First-principles data

Calculations on CuGaP (space group P3) with r2SCAN+rVV10 yield a total magnetic moment per atom of 0.00 μ_B/atom. With DFT (r2SCAN), we obtain for CaTc(BO3)2 (space group R-3) a largest atomic magnetic moment of 1.78 μB, a saturation magnetization of 0.00 T and a min(E$_{non}$-FM) − E$_{FM}$ of -1 meV per magnetic atom. Calculations on trigonal AsIn$_2$N (space group P3) with r2SCAN+rVV10 yield a total magnetic moment per atom of 0.00 μ_B/atom. With DFT (r2SCAN), we obtain for hexagonal AsPtSr (space group P6$_3$/mmc) a volume per atom of 23.7 Å³/atom. Calculations on AlSnTaO6 (space group P-421m) with r2SCAN+rVV10 yield a formation energy of -2.79 eV/atom. With r2SCAN+rVV10, we obtain for tetragonal Mn$_2$SiTe$_4$ (space group I$\bar{4}$) a B$_0$ of 33 GPa. With DFT (r2SCAN), we obtain for monoclinic Na$_4$SSe$_4$W (space group P2$_1$/c) a D$_{calc}$ of 3.81 g cm⁻³, an energy relative to competing phases of 40 meV/atom and a cohesive energy E$_c$ of 3.50 eV/atom. Calculations on spinel cobalt ferrite with r2SCAN+U yield a shear modulus of 71 GPa and a tensile modulus of 189 GPa. Calculations on trigonal IrMnO$_6$Ti (space group P312) with r2SCAN+U yield a volume per atom of 10.5 Å³/atom. With G0W0 from HSE06 with spin-orbit coupling, we obtain for tetragonal AgAs$_4$InSn$_2$ (space group I$\bar{4}$) (start: HSE06) a class margin from G₀W₀ quasiparticle energies of 0.02 eV and a signed inversion gap at the G0W0 level (negative when bands are inverted) of 0.02 eV. Calculations on tetragonal Ag$_2$Hf (space group I4/mmm) with DFT (r2SCAN) yield a formation energy of 0.01 eV/atom. With r2SCAN+rVV10, we obtain for triclinic BiCaCl$_2$O$_4$P (space group P$\bar{1}$) a volume per atom of 17.9 Å³/atom. With r2SCAN+rVV10, we obtain for monoclinic Sc$_2$SnTe$_5$ (space group C2/m) a formation energy of -0.93 eV/atom. Calculations on Rb7Li5Cd3Mn2Fe2Se14 (space group C2) with r2SCAN+rVV10 yield a min(E$_{non}$-FM) − E$_{FM}$ of -297 meV per magnetic atom. Calculations on orthorhombic Co$_2$GeSn$_2$ (space group Cmcm) with DFT (r2SCAN) (remark: the magnetic order is undecided) yield a total magnetic moment per atom of 0.00 μ_B/atom. With DFT-PBEsol, we obtain for tetragonal Ba$_3$Mo$_2$Nb$_2$O$_{12}$ (space group I$\bar{4}$2d) a D$_{calc}$ of 6.39 g cm⁻³, an energy relative to competing phases of 17 meV/atom and an electronic density of states at the Fermi level N(E$_F$) of 0.24 per eV per atom. With r2SCAN+rVV10, we obtain for triclinic Au$_2$CSe (space group P1) a D$_{calc}$ of 11.09 g cm⁻³, an energy relative to competing phases of 47 meV/atom, a cohesive energy E$_c$ of 4.51 eV/atom and an electronic density of states at the Fermi level N(E$_F$) of 0.17 per eV per atom. With r2SCAN+rVV10, we obtain for monoclinic BiCu$_3$S$_4$Sn (space group Cm) a D$_{calc}$ of 5.14 g cm⁻³, an energy relative to competing phases of 175 meV/atom and a cohesive energy E$_c$ of 3.63 eV/atom. Calculations on rhombohedral manganese fluorotitanate (space group R$\bar{3}$) with r2SCAN+U yield a total magnetic moment per atom of 0.00 μ_B/atom. With DFT (r2SCAN), we obtain for trigonal Ag$_3$BaP (space group P3) a D$_{calc}$ of 7.09 g cm⁻³, an energy relative to competing phases of 75 meV/atom, a cohesive energy E$_c$ of 3.26 eV/atom and an electronic density of states at the Fermi level N(E$_F$) of 0.16 per eV per atom. Experimentally, Na2O6SnTe (P21/c) has a volume of 11.35 Å³/atom (diffraction). Calculations on monoclinic Na$_2$O$_6$SnTe (space group P2$_1$/c) with the RPA on the volume (on PBEsol's orbitals) yield a RPA equilibrium volume of 11.39 Å³/atom. With r2SCAN+U, we obtain for monoclinic CrIn$_2$O$_3$ (space group P2$_1$/c) a volume per atom of 15.4 Å³/atom. With hybrid DFT (HSE06), we obtain for Rb2K3Ag4TbCu4F32 (space group P4) (remark: 4f levels left out) a calculated minimum vertical gap between the valence and conduction bands of 3.66 eV. With LDA against the same mixture, we obtain for tetragonal MoNb$_2$Si$_2$ (space group P4/mbm) (compare: mixture) an energy above the competing phase assemblage in the local-density approximation of 40 meV/atom.